Calculated properties

## PaMgRb$_2$S$_4$ in P2/m
r²SCAN+rVV10 results
energy of formation: -1.71 eV/atom

## Fe$_5$USi$_3$ in P4/mmm
r2SCAN results
energy of formation: -0.31 eV/atom

## Cu$_3$NaF$_8$ in C2/m
r2SCAN results
energy of formation: -2.02 eV/atom

## GaY$_2$Ge in P2$_1$/m
r2SCAN results
energy of formation: -0.92 eV/atom

## AuBa$_5$I$_5$ in C2/m
r²SCAN+rVV10 results
energy of formation: -1.55 eV/atom

## FeB-type PtY
PBE0 results
energy of formation: -1.36 eV/atom
lab value: formation enthalpy = -208 kJ/mol, or -1.078 eV/atom (powder, direct synthesis calorimetry at 1473 K)

## Pd$_6$RhNi in P4/mmm
r2SCAN results
energy of formation: 0.04 eV/atom

## Sn$_3$Hf$_5$ in P6$_3$/mcm
MS2 results
energy of formation: -0.46 eV/atom

## CrHgF$_6$ in P$\bar{1}$
r²SCAN+U results
energy of formation: -2.27 eV/atom

## GaAg$_2$Ba$_2$ in C2/m
r2SCAN results
energy of formation: -0.30 eV/atom

## La6RuCl11 in C2/m
r²SCAN+rVV10 results
energy of formation: -2.44 eV/atom

## InY$_3$Se in Pnma
r²SCAN+rVV10 results
energy of formation: -1.11 eV/atom

## LaBi$_6$O$_{20}$P$_4$ in P$\bar{1}$
r2SCAN results
energy of formation: -2.11 eV/atom

## PdFe$_2$O in Cm
r2SCAN results
energy of formation: -0.47 eV/atom

## Ti2InC in P63/mmc
r²SCAN0 results
energy of formation: -0.83 eV/atom

## Cr3Pd2 in C2/m
r2SCAN results
energy of formation: -0.03 eV/atom

## ordered LaSn$_{0.25}$Si$_{0.75}$ in Cm
r2SCAN results
energy of formation: -0.81 eV/atom

## 1T-TiS2 in P-3m1
r²SCAN0 results
energy of formation: -1.56 eV/atom
lab value: formation enthalpy = -407.1 kJ/mol (hexagonal, 298 K)

## Au$_4$Ni in C2/m
r2SCAN results
energy of formation: 0.06 eV/atom

## CdSb in Pbca
vdW-DF3-opt2 results
energy of formation: -0.02 eV/atom
lab value: formation enthalpy = -15.1 kJ/mol (298 K)

## IrSm$_3$ in Pnma
r2SCAN results
energy of formation: -0.55 eV/atom

## SnLa$_6$O$_{12}$ in P$\bar{1}$
r2SCAN results
energy of formation: -3.16 eV/atom

## marcasite-type OsSb$_2$
vdW-DF-cx results
energy of formation: 0.01 eV/atom
lab value: formation enthalpy = -22.2 kJ/mol (powder, high-temperature direct synthesis calorimetry)

## CoFr$_2$Cl$_5$ in I4mm
r²SCAN+U+rVV10 results
energy of formation: -1.51 eV/atom

## In$_5$Ba$_6$N in R$\bar{3}$c
r2SCAN results
energy of formation: -0.63 eV/atom

## C1b SnPtMn
PBE0 results
energy of formation: -0.63 eV/atom

## GaLa$_3$N in Cmcm
r²SCAN+rVV10 results
energy of formation: -0.93 eV/atom

## Laves phase Bi$_2$Cs
r²SCAN, corrected for spin-orbit coupling results
energy of formation: -0.42 eV/atom

## ThBrCl in P3m1
r²SCAN+rVV10 results
energy of formation: -1.91 eV/atom

## L12 Pt$_3$Tm
PBE0 results
energy of formation: -1.21 eV/atom
lab value: formation enthalpy = -364.4 kJ/mol (powder, direct synthesis calorimetry)

## Ba2As in Cmce
r²SCAN+rVV10 results
energy of formation: -1.09 eV/atom

## CsCl-type ZnSm
r2SCAN results
energy of formation: -0.35 eV/atom